Simulation summary

| Formula | Symmetry | Method | Remark | Volume [Å³ per atom] | measured |
|---|---|---|---|---|---|
| RuBaP | P4/nmm | PET-OMat-S (machine-learned potential) | - | 27.8 | - |
| W | Im-3m | r2SCAN+D3(BJ)-ATM+SOC | - | 15.8 | volume 15.85 Å³/atom (298 K, diffraction) |
| MoCo3Al2 | P4/mmm | EAM (force field) | doubtful: it relaxed to a cell whose proportions differ from the given one's by over 8% | 13.8 | - |
| Sr2ZnAsBi | Cmc21 | r²SCAN | - | 31.1 | - |
| GaAuMg2Sr | I4mm | PET-OMAD-S (machine-learned potential) | - | 23.4 | - |
| WGe2 | P6222 | MS0 | - | 14.9 | - |
| Bi8Mg4Ca3Ba | I4mm | optPBE-vdW | - | 31.7 | - |
| Nb2Sr3O8 | R-3m | SevenNet-l3i5+D3(BJ) (machine-learned potential) | - | 15.9 | - |